Simulation summary

Crystal; Space group; expt.; Method; Cell volume per atom [Å³ per atom]
TlCr5S8; C2/m; -; r2SCAN meta-GGA; 18.5
CsLiPuSe3; Cmcm; -; r2SCAN+rVV10; 29.6
Co2SiP4O14; C2/c; volume 11.89 Å³/atom (293 K, diffraction); r2SCAN+U; 11.9
Bi2Sr2O2Te3; C2/m; -; r2SCAN+rVV10; 27.9
Na2Co(SeO4)2·2H2O; P-1; -; r2SCAN+U; 10.8
SnCdAg2Te3S; Cm; -; r2SCAN+rVV10; 30.7
Sn2Rb2O3; R-3m; volume 23.07 Å³/atom (diffraction); r2SCAN meta-GGA; 23.3
teepleite (Na2BO4H4Cl); -; volume 10.64 Å³/atom (diffraction); r2SCAN meta-GGA; 10.4
TbBi2O4Br; P4/mmm; volume 17.27 Å³/atom (diffraction); r2SCAN meta-GGA; 17.5
Ca2AlF7; Pnma; volume 12.84 Å³/atom (diffraction); r2SCAN meta-GGA; 12.8
ThSiTe; I4/mmm; -; r2SCAN+rVV10; 26.6
GaNaCl4; P212121; -; r2SCAN+rVV10; 24.8
MnSnB2O6; R-3; volume 10.15 Å³/atom (diffraction); r2SCAN+U; 10.1
Cu2SO4; Fddd; -; r2SCAN+rVV10; 12.1
Co4MnSe8; F-43m; -; r2SCAN meta-GGA; 19.4
PdNa2S2; Cmc21; -; r2SCAN meta-GGA; 19.9
TiAl3-type Pd3Ta; -; volume 15.01 Å³/atom (diffraction); r2SCAN meta-GGA; 15.2
NiBi2O6; Pnnm; -; r2SCAN+U; 13.2
Cu4CaP2; P42/mnm; -; r2SCAN meta-GGA; 14.2
CuSi2P3; Imm2; -; r2SCAN meta-GGA; 17.9
hexagonal LiI; -; LiI (Fm-3m): volume 27.00 Å³/atom (diffraction); r2SCAN+rVV10; 32.1
Cd2Ta2O7; Fd-3m; volume 12.71 Å³/atom (diffraction); r2SCAN meta-GGA; 12.8
Tb2CuS2O12H4; P21/c; volume 10.72 Å³/atom (293 K, diffraction); r2SCAN meta-GGA; 10.6
NiYP; P63/mmc; -; r2SCAN meta-GGA; 16.9
LaMgAuP2; P3m1; -; r2SCAN meta-GGA; 21.8
Sm2O2Se; P-3m1; volume 18.36 Å³/atom (diffraction); r2SCAN meta-GGA; 18.6
In2Ni21P6; Fm-3m; -; r2SCAN meta-GGA; 11.5
fcc Sn; -; Sn (I41/amd): volume 27.06 Å³/atom (298 K, diffraction); r2SCAN meta-GGA; 27.3
CuPt-type GaInAs2; -; -; r2SCAN+rVV10; 25.3
Sb2F7; P21/m; -; r2SCAN+rVV10; 14.8
Pt2PdNiO6; Cmmm; -; r2SCAN+U; 11.1
SnPt2Y2; C2/c; -; r2SCAN meta-GGA; 21.8